First-principles data

Within DD-r2SCANH, tungsten substituting for germanium in Bi2Ge3O9 (P6_3/m) (1 in 6) is found to have a calculated widest gap near the Fermi level of 3.979 eV and a calculated gap between filled and empty levels of 3.979 eV.

Within HSE06, selenium substituting for bromine in francium lanthanum silver bromide (Fr2LaAgBr6) (Fm-3m) (1 in 18) is found to have a calculated widest gap near the Fermi level of 3.234 eV, a calculated gap between filled and empty levels of 0.660 eV, a net spin moment of the cell of 1 μB and a largest spin moment on one atom of 0.325 μB.

Within BEEF-vdW, Br substituting for S (site 2 of 2) in Cd3Zn3S2Se4 (Cm) (1 in 6) is found to have a calculated widest gap near the Fermi level of 0.980 eV and a calculated gap between filled and empty levels of 0.000 eV.

Rb substituting for K in KIO3 (R3c) (1 in 6) was studied in evGW@r2SCAN, where its calculated widest gap near the Fermi level equals 5.530 eV and its calculated gap between filled and empty levels equals 5.530 eV. In experiments on undoped KIO3 (P1), the optical gap is 4.02 eV (single crystal, 298 K, optical absorption edge).

Within r2SCAN, a neutral missing magnesium atom in barium magnesium manganese selenide (BaMg2MnSe4) (Cmcm) (32-atom cell) (remark: doubtful: the moment doesn't fit the electron count, so bands are partly filled on this k-mesh) is found to have a calculated widest gap near the Fermi level of 1.345 eV and a calculated gap between filled and empty levels of 0.000 eV.

Within LDA, neutral interstitial hydrogen in AgGeAsO5 (C2/c) (32-atom cell) is found to have a calculated widest gap near the Fermi level of 0.367 eV and a calculated gap between filled and empty levels of 0.000 eV.

Arsenic substituting for oxygen (site 4 of 4) in barium vanadium oxide (Ba2VO4) (P2_1/c) (1 in 16) was studied in CAM-B3LYP, where its calculated widest gap near the Fermi level equals 5.589 eV, its calculated gap between filled and empty levels equals 5.589 eV, its net spin moment of the cell equals 3 μB and its largest spin moment on one atom equals 0.763 μB.

Within HSE06, phosphorus substituting for oxygen (next to 1 Mg and 3 Nb) in magnesium niobium oxide (Mg3Nb6O11) (P-3m1) (1 in 22) is found to have a calculated widest gap near the Fermi level of 0.388 eV and a calculated gap between filled and empty levels of 0.000 eV.

Gold substituting for molybdenum (site 1 of 2) in β-MgMoO4 (1 in 4) was studied in HSE06, where its calculated widest gap near the Fermi level equals 1.832 eV, its calculated gap between filled and empty levels equals 1.832 eV, its net spin moment of the cell equals 3 μB and its largest spin moment on one atom equals 0.796 μB. Experimentally, MgMoO4 (C2/m) has an optical gap of 4.97 eV (the energy at which the edge's Urbach tails converge, from 100 to 500 K, by optical absorption, on a single crystal).

Within HSE06, AgCuCdSnSe4 (I-4) is found to have a calculated widest gap near the Fermi level of 0.698 eV and a calculated gap between filled and empty levels of 0.698 eV.

ZnSiO3 (Ibam) was studied in r2SCAN, where its calculated widest gap near the Fermi level equals 4.007 eV and its calculated gap between filled and empty levels equals 4.007 eV.

Within r2SCANh, Ge substituting for Nb in rhombohedral KNbO3 (R3m) (1 in 7) is found to have a calculated widest gap near the Fermi level of 2.983 eV and a calculated gap between filled and empty levels of 0.000 eV.